DFT results

When Cs2ZnGe3Se8 [P212121] is calculated with r²SCAN, the ΔEf is -0.8 eV/atom. When face-centered cubic Ir is calculated with r2SCANh, the elastic tensor component C33 is 672 GPa, the elastic tensor component C44 is 300 GPa and the elastic tensor component C66 is 300 GPa. Experiment gives Ir (Fm-3m) a C44 of 256 GPa (single crystal, 300 K). We ran GGA-PBEsol on YVO4 [I41/amd] (remark: of the electrons alone, at long wavelengths) and found that its refraction index is 2.07 and its refractive index anisotropy (Δn) is 0.210. Measurements on YVO4 (I41/amd) find a refractive index of 1.98 (zircon type, at 589 nm, synthetic) and a size of the birefringence of 0.2225 (single crystal, at 633 nm, 298 K). When rhombohedral CrBr₃ is calculated with optB88-vdW, the a is 6.362 Å and the lattice parameter c is 18.302 Å. Experiment gives it a = 6.308 Å (BiI3 type). When CsTi3Bi5 [P6/mmm] is calculated with optB86b-vdW, Reuss's bound, as under hydrostatic pressure, the bulk modulus is 24 GPa. We ran HSE on rock-salt CaSe [Fm-3m] (on the r2SCAN+rVV10 structure) and found that its theoretical energy gap is 3.0 eV. Experimentally, it has a band gap of 3.85 eV (NaCl type, single crystal, 2 K, indirect, X conduction band to Γ valence band). We ran BLYP on rock-salt VN [Fm-3m] and found that its G (polycrystalline average) is 136 GPa, its aggregate Young's modulus is 346 GPa, its isotropic Poisson ratio ν is 0.276, its elastic tensor component C11 is 470 GPa, its elastic tensor component C12 is 151 GPa and its elastic tensor component C13 is 151 GPa. When VN (Fm-3m) is measured, the shear modulus is 159 GPa (isotropic average) and the Young's modulus is 380 GPa (cubic, 298 K). When VN (Fm-3m) is measured, the Poisson's ratio is 0.256 (film, VRH average of measured elastic constants), the C11 is 533 GPa (film, line-focus acoustic microscopy) and the C12 is 135 GPa (film, line-focus acoustic microscopy). We ran vdW-DF-cx on ε-TeI₄ and found that its theoretical energy gap is 1.4 eV. When corundum-type V₂O₃ is calculated with AM05, the bulk modulus is 250 GPa. In the lab, V2O3 (R-3c) shows a bulk modulus of 197 GPa (powder, synchrotron X-ray diffraction in helium to 18.9 GPa). When B1 RbI (based on the r²SCAN-rVV10 crystal structure) is calculated with G0W0@PBE, the theoretical energy gap is 6.2 eV. In experiments on it, the band gap is 6.1 eV (rocksalt). When orthorhombic I is calculated with HSEsol, the electronic part of the relative permittivity (εel) is 8.18. When scheelite-type BaWO₄ is calculated with optB88-vdW, the volume per atom is 17 Å³/atom.